NaLiC2 (space group C2/c), +1.5% biaxial strain in the (001) plane, other dimensions held / DFT-PBE / calculated minimum direct band gap: 3.510 eV
Ca4BiSbO (space group I4mm) / DFT-PBE / calculated minimum direct band gap: 1.099 eV
hexagonal WS2 (space group P63/mmc), (0001) in-plane biaxial strain of +3% / PBE+D3(BJ) / calculated minimum direct band gap: 1.470 eV; vs lab value: WS2 (P63/mmc): smallest direct gap = 1.97 eV (roughly, as the A exciton's energy, at an unstated temperature, by spectroscopic ellipsometry, on exfoliated multilayer flakes)
monoclinic Zn3CdS3Se (space group Pm), (001) in-plane biaxial strain of +1.5%, no out-of-plane cell relaxation / PBEsol+D3 / calculated minimum direct band gap: 1.407 eV
SnZnO2 (space group P4mm), at 2 GPa / HSE06@PBE / calculated minimum direct band gap: 2.164 eV
GaInSe2, 2D sheet, ε_biax = +0.75% in plane / DFT-PBE / calculated minimum direct band gap: 1.312 eV
berndtite (SnS2) (space group P-3m1) / PBEsol+D3 / calculated minimum direct band gap: 1.688 eV; vs lab value: smallest direct gap = 2.88 eV (CdI2 type (C6), direct transition, optical absorption)
hexagonal HfSiC2 (space group P63mc) / DFT-PBEsol / calculated minimum direct band gap: 1.048 eV
orthorhombic Tl2ClI (space group Amm2), uniaxial strain ε = -3% along [100] / hybrid DFT (HSE06) / calculated minimum direct band gap: 2.396 eV
KNbO3 (space group Pm-3m) / hybrid DFT (HSE06) / calculated minimum direct band gap: 3.340 eV
trigonal GaScN2 (space group P3m1) / DFT (LDA) / calculated minimum direct band gap: 2.158 eV
monoclinic W4S5Se3 (space group Pm) / PBE0@PBE / calculated minimum direct band gap: 2.347 eV
zinc-blende ZnS / GW (G₀W₀@PBE) / calculated minimum direct band gap: 3.374 eV; vs lab value: band gap = 3.6 eV (sphalerite)
In2AlP2As (space group Imm2), -2% uniaxial strain along [010] / DFT-PBEsol / calculated minimum direct band gap: 0.969 eV
HfWO5 (space group C2) / hybrid DFT (HSE06) / calculated minimum direct band gap: 3.770 eV
monoclinic HfCaRb2Se4 (space group C2/m), uniaxial strain ε = +3.6% along [100] / GW (G₀W₀@PBE) / calculated minimum direct band gap: 2.112 eV
BaCa2As2 (space group P-3m1) / HSE06@PBE / calculated minimum direct band gap: 2.219 eV
monoclinic ZnMgO2 (space group C2/m), uniaxial ε_[100] = -3.6%, ε_⊥ = 0 / HSE06@PBE / calculated minimum direct band gap: 4.622 eV; vs lab value: ZnMgO2 (alloy, P63mc): band gap = 4.5 eV (film)
monoclinic Ge3Si5 (space group Pm) / HSE06@PBE / calculated minimum direct band gap: 1.073 eV
orthorhombic ZrSi3O8 (space group Cmmm) / HSE06@PBE / calculated minimum direct band gap: 5.093 eV
HfSnSe4 (space group P-3m1), at 1.5 GPa / GW (G₀W₀@PBE) / calculated minimum direct band gap: 1.446 eV
cubic TiGeSi4N8 (space group F-43m) / B3LYP / calculated minimum direct band gap: 4.939 eV
trigonal AlGaSc2N4 (space group P3m1) / DFT-PBE / calculated minimum direct band gap: 2.770 eV
orthorhombic AlGaInAs3 (space group Imm2) / HSE06@PBE / calculated minimum direct band gap: 1.247 eV
InGaAl2P4 (space group R3m) / revPBE+D3(BJ) / calculated minimum direct band gap: 1.337 eV
monoclinic AlIn2PAs2 (space group Cm), under an applied pressure of 4.5 GPa / HSE06@PBE / calculated minimum direct band gap: 1.958 eV
rhombohedral SnPbSeTe (space group R3m), under an applied pressure of 3 GPa / DFT-PBEsol (remark: doubtful: the gap is so narrow that the bands may be crossed or inverted) / calculated minimum direct band gap: 0.105 eV
rhombohedral GaTe (space group R3m) / GW (G₀W₀@PBE) / calculated minimum direct band gap: 1.518 eV; vs lab value: GaTe (P63/mmc): smallest direct gap = 1.45 eV (film, optical transmission)
Al3SbAs2 (space group I-4m2) / DFT-PBEsol / calculated minimum direct band gap: 1.103 eV
tetragonal K2ClBr (space group P4/mmm), under an applied pressure of 4.5 GPa / RPBE / calculated minimum direct band gap: 5.493 eV
orthorhombic SiGe (space group Pmma) / GW (G₀W₀@PBE) / calculated minimum direct band gap: 1.043 eV
trigonal C7Si (space group P3m1) / PBE0@PBE / calculated minimum direct band gap: 5.307 eV